First-principles data

Task: estimate the r²SCAN result for TaRh5 in Cmmm.
Answer: D(E) averaged from about 0.2 eV below to about 0.2 eV above EF 0.746 states/eV per atom

Task: estimate the MN15-L result for TiAl in Pmma.
Answer: D(E) averaged from about 0.2 eV below to about 0.2 eV above EF 0.865 states/eV per atom and average Fermi velocity 2.386 10⁵ m/s

Q: What does BEEF-vdW give for PtAu5 in C2/m?
A: The D(E) averaged from about 0.2 eV below to about 0.2 eV above EF is 0.346 states/eV per atom.

Q: What does LDA give for Ga2Al2N3P in P3m1 (+1.6% biaxial strain in the (0001) plane, other dimensions held)?
A: The D(E) averaged from about 0.2 eV below to about 0.2 eV above EF is 0.047 states/eV per atom, the strain energy is 7.106 meV/atom and the half-trace of the in-plane stress tensor (compression negative) is 5.494 GPa.

Q: What does GGA-PBEsol give for BaRu2C2 in I4/mmm (on the lattice of BaFe2C2)?
A: The D(E) averaged from about 0.2 eV below to about 0.2 eV above EF is 0.670 states/eV per atom.

Q: What does r²SCAN give for TaIr in P4/mmm?
A: The D(E) averaged from about 0.2 eV below to about 0.2 eV above EF is 0.705 states/eV per atom and the average Fermi velocity is 6.581 10⁵ m/s.

Q: What does HSE06 give for LaCeIr2Ga6 in Amm2 (+2% biaxial strain in the (001) plane)?
A: The D(E) averaged from about 0.2 eV below to about 0.2 eV above EF is 0.550 states/eV per atom, the strain energy is 4.346 meV/atom and the half-trace of the in-plane stress tensor (compression negative) is 1.819 GPa.

Task: estimate the GGA-PBEsol result for VTl2F4 in I4/mmm.
Answer: D(E) averaged from about 0.2 eV below to about 0.2 eV above EF 0.505 states/eV per atom, spin polarisation near the Fermi level 73.33 %, Hill-averaged shear modulus GH 6.79 GPa, E_VRH 19.44 GPa, stiffness matrix element C11 95.53 GPa and stiffness matrix element C12 32.52 GPa

Task: estimate the TM result for Rh3Ni in P-6m2 (remark: not the ground state; doubtful).
Answer: D(E) averaged from about 0.2 eV below to about 0.2 eV above EF 1.847 states/eV per atom and average Fermi velocity 2.756 10⁵ m/s

Task: estimate the mBEEF result for SrLa in P4/nmm.
Answer: D(E) averaged from about 0.2 eV below to about 0.2 eV above EF 1.185 states/eV per atom

Q: What does r²SCAN give for DyIrSi3 in I4mm (+2% uniaxial strain along [100], other dimensions held) (remark: doubtful: the cells may be in different spin or electronic states, so their differences needn't come from the stated change)?
A: The D(E) averaged from about 0.2 eV below to about 0.2 eV above EF is 0.689 states/eV per atom, the spin polarisation near the Fermi level is -63.87 %, the largest atomic spin magnetic moment is 4.554 μ_B, the strain energy is -11.75 meV/atom and the uniaxial stress σ (positive in tension) is 3.540 GPa.
In experiments on unstrained DyIrSi3 (I4mm), the ordered moment is 8.7 μB (for Dy, average moment, incommensurate modulated structure, 161Dy Mossbauer).

Q: What does HSE06 give for Ti3NbC4 in R-3m?
A: The D(E) averaged from about 0.2 eV below to about 0.2 eV above EF is 0.192 states/eV per atom, the Hill-averaged shear modulus GH is 216.5 GPa, the E_VRH is 520.0 GPa, the stiffness matrix element C11 is 585.0 GPa, the stiffness matrix element C12 is 142.7 GPa and the stiffness matrix element C13 is 147.6 GPa.
Experiment gives Ti0.75Nb0.25C (alloy, Fm-3m) a Young's modulus of 497 GPa (nanoindentation).

Q: What does rev-vdW-DF2 give for BaNa2Mg in Fm-3m?
A: The D(E) averaged from about 0.2 eV below to about 0.2 eV above EF is 0.842 states/eV per atom and the average Fermi velocity is 4.169 10⁵ m/s.

Task: estimate the r²SCAN result for Ag2CuSbTe4 in I-42m (+2% uniaxial strain along [100], other dimensions held).
Answer: D(E) averaged from about 0.2 eV below to about 0.2 eV above EF 0.374 states/eV per atom, strain energy 2.223 meV/atom and uniaxial stress σ (positive in tension) 1.099 GPa

Q: What does LAK give for Y3Zr2N4 in P-3m1?
A: The D(E) averaged from about 0.2 eV below to about 0.2 eV above EF is 0.408 states/eV per atom.

Task: estimate the r2SCAN+SOC result for rock-salt tantalum carbide in Fm-3m (+4.5% uniaxial strain along [110]).
Answer: D(E) averaged from about 0.2 eV below to about 0.2 eV above EF 0.309 states/eV per atom, average Fermi velocity 9.592 10⁵ m/s, polarization-averaged intraband plasma energy 8.257 eV, orientationally averaged ρλ figure of merit 7.108 10⁻¹⁶ Ω m² and uniaxial stress σ (positive in tension) 20.39 GPa
In the lab, unstrained TaC (Fm-3m) shows a plasma energy of 7.9 eV (fit to optical phase data).